1. AlAuNb$_{2}$ (I4/mmm, #139): r2SCAN bulk modulus 176 GPa
2. InSiGe$_{2}$C$_{3}$N (Pm, #6), on the lattice of GaSiGe2C3N: HISS+SOC electron band mass 0.38 m_0
3. Hf3FeRh2 (P4/mmm), +1.2% biaxial strain in the (001) plane: PBEsol density of electronic states g(E) within roughly 0.2 eV on either side of the Fermi level 0.813 states/eV per atom, spin polarisation in the vicinity of the Fermi level 10.25 %, maximum site-projected spin moment 0.824 μB, avg. in-plane stress (+ = tension) 0.128 GPa
4. AlNi$_{2}$CaAs (I$\bar{4}$m2, #119): MACE-MPA-0 (machine-learned potential) lowest zone-center optical phonon frequency (negative if imaginary) 116.3 1/cm
5. TaNb3W2Mo6 (Immm): r2SCAN lattice parameter along the a axis 4.549 angstrom, lattice parameter b 8.995 angstrom, length of lattice vector c 9.611 angstrom, crystallographic density D$_{x}$ 11.85 g/cm³, ⟨d$_{NN}$⟩ 2.748 angstrom, min. Nb–1NN distance 2.746 angstrom
6. Al$_{2}$Mo (I4/mmm, #139), on the lattice of CoAl2: HISS calculated band gap 0.00 eV [experiment: unstrained Al2Mo (phase not stated): band gap = 0 eV (metallic, no gap)]
7. FeOsLa$_{2}$Si$_{4}$ (Amm2, #38): PBEsol+DMFT calculated band gap 0.00 eV
8. In$_{3}$Ag$_{3}$Y$_{2}$Gd (Amm2, #38), +0.5% biaxial strain in the (001) plane: PBEsol longest In bond length in the first coordination shell 3.453 angstrom, ε$_{⊥}$ (normal to the (001) plane) -0.407 %
9. rhombohedral LuInC3N6 (#146): HSE06 calculated minimum vertical band gap 4.229 eV, optical transition energy (median) 8.548 eV
10. W$_{2}$Si$_{3}$C$_{5}$ (Imm2, #44), +1.5% uniaxial strain along [010]: MACE-MPA-0 (machine-learned potential) strain energy 1.582 meV atom⁻¹, stress along the uniaxial loading direction (positive for tension) 2.906 GPa
11. Zr2AgNi3In2 (P-4m2), -1.5% uniaxial strain along [001]: r2SCAN density of electronic states g(E) within roughly 0.2 eV on either side of the Fermi level 0.634 states/eV per atom, strain energy 0.581 meV atom⁻¹, stress along the uniaxial loading direction (positive for tension) -0.940 GPa
12. SrHgGeSe4 (Ama2), at 2 GPa: HSE06 calculated band gap 1.96 eV [experiment: SrHgGeSe4 (Ama2) at ambient pressure: optical gap = 2.42 eV (at an unstated temperature)]
13. Pd$_{4}$Ni$_{2}$Co$_{6}$Fe$_{3}$ (P1, #1): PBEsol E$_{form}$ 0.09 eV atom⁻¹
14. ordered Sn$_{0.5}$Ge$_{0.5}$InP$_{2}$ (Fmm2, #42): PET-OMAD-S (machine-learned potential) lowest zone-center optical phonon frequency (negative if imaginary) 58.63 1/cm
15. GeBiSbS$_{4}$, freestanding sheet: sX-LDA (remark: doubtful) EA 6.25 eV
16. AlPt (P4/mmm): PBEsol average volume per atom 14.3 Å^3/atom
17. Sr4SbNBr2 (P21/m): r2SCAN E$_{form}$ -1.59 eV atom⁻¹
18. Al$_{4}$BPAs$_{4}$ (Imm2, #44): PET-MAD-S 1.6 (machine-learned potential) bulk modulus 78 GPa
19. Na3Mn2BiO6 (C2), +2.25% biaxial strain in the (001) plane, other dimensions held: mBJ magnetic moment per atom 0.00 μB/atom
20. Co$_{12}$Mo$_{2}$WTa (P$\bar{6}$m2, #187): SCAN+rVV10 density of electronic states g(E) within roughly 0.4 eV on either side of the Fermi level 0.597 states/eV per atom, spin polarisation in the vicinity of the Fermi level -0.93 %, maximum site-projected spin moment 0.643 μB
21. In$_{7}$P$_{4}$As$_{3}$ (R3m, #160), R3m order with 29% unlike pairs: r2SCAN E$_{form}$ -0.37 eV atom⁻¹
22. Mn$_{2}$Sc (Fd$\bar{3}$m, #227): HISS spin polarisation in the vicinity of the Fermi level -45.49 %
23. Sc$_{5}$LuSe$_{4}$Te$_{4}$ (P$\bar{1}$, #2): MACE-MPA-0 (machine-learned potential) lowest zone-center optical phonon frequency (negative if imaginary) 45.18 1/cm
24. Rh$_{2}$MnS$_{4}$ (Fd$\bar{3}$m, #227): LDA (remark: doubtful: it includes the strain energy of another functional's geometry) E$_{form}$ -0.66 eV atom⁻¹